Calculated properties

At the PET-OMat-S (machine-learned potential) level, HfSnS4 (P21/c) shows a shear modulus (Hill average) of 32.91 GPa, a Young's modulus (Hill average) of 83.76 GPa and an energy relative to the R-3m structure of -151.0 meV/atom.
At the LDA level, Li2PbHfSe4 (Pmm2) (at a pressure of 1 GPa) (remark: doubtful: the gap is so narrow that the bands may be inverted) shows a mean electron effective mass of 0.41 electron masses.
According to PBE+D3(BJ), orthorhombic SiP2 (Pbam) has a volume of 18.8 Å³ per atom. As measured, SiP2 (Pa-3) has a volume of 15.28 Å³/atom (diffraction).
At the GGA-PBE level, CoAg (P4/nmm) shows a bulk modulus of 118 GPa.
According to MACE-MPA-0 (machine-learned potential), Pb2TiRuO6 (Pmm2) (ε_biax = -1.6% in the (001) plane) has a volume of 12.7 Å³ per atom.
At the PET-MAD-S 1.6 (machine-learned potential) level, TaSiC2 (P63mc) (ε_biax = +2.25% in the (0001) plane) shows a volume of 12.6 Å³ per atom.
At the r²SCAN level, Tl2As2SnS6 (P-3) (-1.2% biaxial strain in the (0001) plane) shows a mean electron effective mass of 0.40 electron masses.
At the MS2 level, tellurium (Te) (Pm-3m) (ε_biax = +0.75% in the (110) plane) shows a volume of 30.9 Å³ per atom. Experimentally, unstrained Te (P3121) has a volume of 34.00 Å³/atom (diffraction).
At the GGA-PBEsol level, AgLi5AlSn (R3m) (-0.8% uniaxial strain along [0001]) shows a lattice constant a of 4.553 Å, a lattice constant c of 22.07 Å, a density of 3.624 g/cm³, a mean distance to the nearest neighbour of 2.710 Å, a shortest distance from Al to its first shell of neighbours of 2.618 Å and a longest distance from Al to its first shell of neighbours of 2.793 Å.
At the r²SCAN level, Ba3HfZr2O9 (Amm2) (constrained to the Ba3HfTi2O9 lattice) shows a mean distance to the nearest neighbour of 2.198 Å and a mean distance from the Zr site to its 4 nearest neighbours of 2.036 Å.
At the GGA-PBE level, Cd2ZrTiO4S2 (I4mm) shows a hole mass (harmonic mean over directions) of 1.056 m_e.
At the GGA-PBE level, Au2NiAg (F-43m) (remark: without LO-TO splitting) shows a highest zone-center phonon frequency of 160 cm⁻¹.
According to r²SCAN, AlGa2N3 (P3m1) has a volume of 11.1 Å³ per atom.
At the GGA-PBEsol level, CuAu-ordered Ga0.5Al0.5N (P-4m2) shows a calculated smallest direct gap of 2.775 eV.
At the HSEsol level, cubic Rb3Bi (Fm-3m) (-0.75% [111] uniaxial strain) shows a calculated smallest direct gap of 0.613 eV.
At the vdW-DF-cx level, Ti4NbN5 (I4/m) (ε_biax = +3% in the (001) plane) shows a calculated band gap of 0.00 eV.
At the GGA-PBEsol level, LaMnCo (Imma) shows a net magnetic moment of 1.04 μB per atom.
According to HSE06@PBE, TaSbO5 (I4mm) has a calculated band gap of 3.81 eV.
According to LDA, Pt6Ge2Si (P-6) has a density of states within about 0.2 eV of the Fermi level of 0.209 states/eV per atom.
According to PET-MAD-S 1.6 (machine-learned potential), CdHgZn3Se5 (Imm2) (remark: without LO-TO splitting) has a highest zone-center phonon frequency of 226 cm⁻¹.
According to GGA-PBE, FeNiB2 (I-4m2) (ε_biax = +2.4% in the (100) plane) has a density of states within about 0.2 eV of the Fermi level of 0.593 states/eV per atom, a spin polarisation near the Fermi level of -22.83 %, a largest spin moment on one atom of 1.379 μB, an energy relative to the unstrained cell of 10.84 meV/atom and a mean in-plane stress, positive in tension of 8.938 GPa.
At the GGA-PBE level, Cu2ScAlO4 (P-3m1) shows an elastic constant C33 of 434.1 GPa and an elastic constant C44 of 28.43 GPa.
According to PET-OMAD-S (machine-learned potential), ordered Hf0.4Zr0.4Ti0.2N (I4mm) has an elastic constant C44 of 105.7 GPa, a Poisson's ratio (Hill average) of 0.256, a longitudinal speed of sound in a polycrystal of 6.704 km/s, a transverse speed of sound in a polycrystal of 3.840 km/s and an elastic Debye temperature of 567.9 K.
At the GGA-PBEsol level, ZrSi5C6 (P3m1) shows a volume of 11.2 Å³ per atom.
At the SCAN level, CoPt2Ni (R-3m) shows a density of states within about 0.2 eV of the Fermi level of 0.976 states/eV per atom, a mean Fermi velocity of 4.035 10⁵ m/s, a spin polarisation near the Fermi level of -66.91 % and a largest spin moment on one atom of 2.044 μB.
According to LDA, ordered Ge0.75Si0.25 (P-6m2) (remark: without LO-TO splitting) has a highest zone-center phonon frequency of 464 cm⁻¹.
According to LDA, hexagonal boron nitride (uniaxially strained by +2% along [11-20], zero transverse strain) has a mean electron effective mass of 0.51 electron masses.
According to vdW-DF-cx, Ba2S3 (I41md) (+1.5% [001] uniaxial strain) has a mean electron effective mass of 0.59 electron masses.
At the PET-OMat-S (machine-learned potential) level, SrMn2As2 (P-3m1) (ε_biax = -2% in the (0001) plane) (remark: not the ground state) shows an energy relative to the unstrained cell of 3.664 meV/atom and a mean in-plane stress, positive in tension of -1.479 GPa.
According to GLLB-SC, tellurium dichloride (TeCl2) (P42/mnm) has a calculated smallest direct gap of 1.956 eV.
According to GGA-PBE, tetragonal PbTiO3 (P4mm) (+1.5% uniaxial strain along [110]) has a lattice constant a of 3.872 Å, a lattice constant c of 4.678 Å, a density of 7.174 g/cm³, a mean distance to the nearest neighbour of 1.996 Å, a shortest distance from Ti to its first shell of neighbours of 1.745 Å and a longest distance from Ti to its first shell of neighbours of 1.745 Å. As measured, unstrained PbTiO3 (macedonite, tetragonal, P4mm) has a density of 7.82 g/cm³ (natural mineral). As measured, unstrained PbTiO3 (P4mm) has a = 3.904, c = 4.157 Å (295 K, experimental ambient value quoted from Joseph et al.).
According to GGA-PBE, CrSnO3 (R3) (remark: not the ground state) has a formation energy of -1.57 eV per atom.